Simulation summary

ordered SnZnS1.75Se0.25 (P3m1, No. 156) by r2SCAN+rVV10 => enthalpy of formation -0.60 eV atom⁻¹
TaMnIr2 (P4/mmm), spins up-up-down by r2SCAN+SOC => net magnetization 0.24 μB/atom
La2NiO4 (I4/mmm) by SevenNet-l3i5 (machine-learned potential) (remark: not the ground state) => mean atomic volume 13.7 Å3/atom [experiment: volume = 13.52 Å³/atom (diffraction)]
LaMgAl4 (F-43m, No. 216) by DFT (LDA) => density of states within about 0.2 eV of the Fermi energy 0.914 states/eV per atom
C3H6S (P21/c), at 1.5 GPa by r2SCAN+D3(BJ) => mean atomic volume 8.8 Å3/atom
Ga2SeSTe (Cc, No. 9), [010], [001] shear strain component = +4.5% by DFT (r2SCAN) (remark: doubtful) => electron band mass 0.40 mₑ
V2N (I41/amd, No. 141) by DFT (r2SCAN) => enthalpy of formation -0.96 eV atom⁻¹ [experiment: V2N (P-31m): formation enthalpy = -264.5 kJ/mol (298 K)]
Sn2Si11C (Imm2) by DFT (LDA) => density of states within about 0.4 eV of the Fermi energy 0.139 states/eV per atom